DFT results

Within GFN1-xTB (tight binding), bismuth monoselenide (P2_1/c, #14) (remark: doubtful: it relaxed to a cell whose proportions differ from the given one's by over 8%) is found to have a volume of 29.0 Å³ per atom. In the lab, BiSe (Fm-3m) shows a volume of 26.87 Å³/atom (diffraction).
Within PBE+D3(BJ), Bi2Te2S (R-3m) (+3.6% biaxial strain in the (0001) plane, other dimensions held) (remark: without LO-TO splitting) is found to have a highest zone-center phonon of 183 cm⁻¹.